DFT results

## Cd2Mg8Se3STe6 (Pm)
SCAN0 results
calculated Eg: 2.81 eV

## SnZnCl6 (R-3), +1.5% equibiaxial strain in (0001)
HSE06 results
calculated Eg: 3.13 eV

## MoTaNb4Zr2Ge4 (I4mm)
r2SCAN results
calculated Eg: 0.00 eV

## CsBr3 (R-3m)
DD-r2SCANH results
calculated Eg: 5.32 eV

## TiO2 (P6222), started as P6222
AM05 results
calculated Eg: 3.37 eV
experiment: TiO2 (anatase, I41/amd): band gap = 3.2 eV (bulk value)

## Fe2Mn2Sc4Si3Ge (Pm), +1.5% equibiaxial strain in (010)
HSE06 results
calculated Eg: 0.00 eV

## CdZn4Sc6Si (Cmmm)
r2SCAN results
calculated Eg: 0.00 eV

## HfSe (Cmcm)
HSE06 results
calculated Eg: 0.00 eV

## Ni2VTe6 (C2/m), under 1.5 GPa pressure
HSE12s results
calculated Eg: 0.00 eV

## InAsSSe2 (P3m1)
PBEsol results
calculated Eg: 0.43 eV

## Bi2PbS4 (R-3m)
vdW-DF3-opt1 results
calculated Eg: 0.76 eV

## Ni2Mn (P-3m1)
r2SCAN results
remark: not the ground state
calculated Eg: 0.00 eV

## Sn4AlCu3Ca2 (P-4m2)
TM results
calculated Eg: 0.00 eV

## TaLi7O6 (R3)
GW (G0W0 from r2SCAN) results
calculated Eg: 7.00 eV

## Sn2CdPb2S5 (R-3m)
PBEsol results
remark: doubtful: the gap is so narrow that the bands may be crossed or inverted
calculated Eg: 0.10 eV

## scheelite-type MoCaO4
HSE06 results
calculated Eg: 5.05 eV
experiment: band gap = 3.79 eV (tetragonal scheelite, powder, UV-vis diffuse reflectance)

## CrAs2Se6 (R3)
HSEsol results
calculated Eg: 0.00 eV

## BiSr4Br5 (C2/m)
AM05 results
calculated Eg: 1.32 eV

## K2AlF6 (P-3m1), at 10 GPa
LDA results
calculated Eg: 0.00 eV

## NbScN2 (P-3m1)
r2SCAN results
calculated Eg: 0.00 eV

## CoRh (R-3m)
r2SCAN results
calculated Eg: 0.00 eV

## Ti6W5Ru (Immm)
HSE06 results
calculated Eg: 0.00 eV

## W2Ta (P6_3/mmc)
HSE06 results
calculated Eg: 0.00 eV

## GaB3N2P2, two-dimensional (2D) nanosheet, +2% in-plane uniaxial strain perpendicular to the shortest lattice vector
PBEsol results
calculated Eg: 1.45 eV

## Zn4HgS2Se3 (R3m), -0.8% equibiaxial strain in (10-10)
PBEsol results
calculated Eg: 0.75 eV

## GaAlAs2 (P3m1), on the lattice of GaAlP2
evGW0@r2SCAN results
calculated Eg: 1.84 eV

## MnP-type SnPd, uniaxial [010] strain of -0.8%
WC results
calculated Eg: 0.00 eV
experiment: unstrained SnPd (B31, Pnma): band gap = 0 eV (a metal, no gap)

## A15 V3Ge (Pm-3n), +5.4% shear strain between [110] and [001]
HISS results
calculated Eg: 0.00 eV
experiment: unstrained V3Ge (Pm-3n): band gap = 0 eV (a metal, no gap)

## hcp Fe (P6_3/mmc), uniaxial [1-100] strain of +1%
PBEsol+DMFT results
calculated Eg: 0.00 eV
experiment: unstrained Fe (phase not stated): band gap = 0 eV (a metal, no gap)

## CuPd7 (I4/mmm), in the Ag7Cu lattice
LDA (VWN) results
calculated Eg: 0.00 eV

## NaNCO (Cmcm), on the lattice of AgNCO
evGW0@r2SCAN results
calculated Eg: 8.82 eV

## Ta2TiHfSi4 (Pmmm)
HSE06 results
calculated Eg: 0.00 eV